First-principles data

With r2SCAN, we obtain for Pt3PdCs2O6 (No. 166) a band gap E_g neglecting spin-orbit coupling (r2SCAN) of 0.31 eV.
Calculations on CaBaSiO4 (No. 11) with r2SCAN yield a band gap E_g neglecting spin-orbit coupling (r2SCAN) of 5.27 eV.
With r2SCAN, we obtain for C4H10Cl4S2Te (No. 4) a band gap E_g neglecting spin-orbit coupling (r2SCAN) of 2.61 eV.
Calculations on TlKSO4 (No. 11) with r2SCAN yield a band gap E_g neglecting spin-orbit coupling (r2SCAN) of 5.00 eV.
Calculations on C4H12N6NiS2 (No. 14) with r2SCAN yield a band gap E_g neglecting spin-orbit coupling (r2SCAN) of 1.80 eV.
With r2SCAN, we obtain for RhCsF4 (No. 2) a band gap E_g neglecting spin-orbit coupling (r2SCAN) of 2.22 eV.
Calculations on CdGa2Br6 (C2/c) with r2SCAN yield a band gap E_g neglecting spin-orbit coupling (r2SCAN) of 3.04 eV.
Calculations on Sr3SbBO3 (No. 194) with r2SCAN yield a band gap E_g neglecting spin-orbit coupling (r2SCAN) of 2.59 eV.
Calculations on 12R-lead iodide with r2SCAN yield a band gap E_g neglecting spin-orbit coupling (r2SCAN) of 2.64 eV. In experiments on PbI2 (P-3m1), the band gap is 2.32 eV (298 K, direct).
With r2SCAN, we obtain for C6H6I2N2O (P-1) a band gap E_g neglecting spin-orbit coupling (r2SCAN) of 2.26 eV.
With r2SCAN, we obtain for Mg2SiS4 (No. 121) a band gap E_g neglecting spin-orbit coupling (r2SCAN) of 4.13 eV.
Calculations on Zn2CaP2 (No. 164) with r2SCAN yield a band gap E_g neglecting spin-orbit coupling (r2SCAN) of 1.11 eV.
Calculations on SiBPN4 (No. 146) with r2SCAN yield a band gap E_g neglecting spin-orbit coupling (r2SCAN) of 4.79 eV.
Calculations on tellurium (Te) (No. 186) with r2SCAN yield a band gap E_g neglecting spin-orbit coupling (r2SCAN) of 0.26 eV. Measurements on Te (P3221) find a band gap of 0.33 eV (single crystal, 10 K, absorption edge fitted with exciton theory).
With r2SCAN, we obtain for Ge2N3H (No. 36) a band gap E_g neglecting spin-orbit coupling (r2SCAN) of 3.54 eV.
With r2SCAN, we obtain for Ba4GeAs4 (No. 137) a band gap E_g neglecting spin-orbit coupling (r2SCAN) of 0.46 eV.